HISS predicts that a thin (101)-oriented layer of cadmium oxide CdO (about 10 Å thick, with Zn for the outermost Cd) has a theoretical Eg^dir of 2.911 eV.
HISS+SOC predicts that the (110) surface of half-Heusler LiZnAs in F-43m (16.6 Å film) has a theoretical Eg^dir of 1.849 eV. When bulk LiZnAs (F-43m) is measured, the band gap is 1.5 eV (direct).
HSE12 gives a sheet of HfZr3S8 in R-3m (1 layer) a theoretical Eg^dir of 2.271 eV.
DFT-r2SCAN predicts that the (100) surface plane of barium magnesium bismuth fluoride BaMgBiF in No. 129 (13.9 Å film) has a theoretical Eg^dir of 1.238 eV. In experiments on bulk BaMgBiF (LaOAgS-type (1111) tetragonal, P4/nmm), the band gap is 0.9 eV (powder, diffuse reflectance).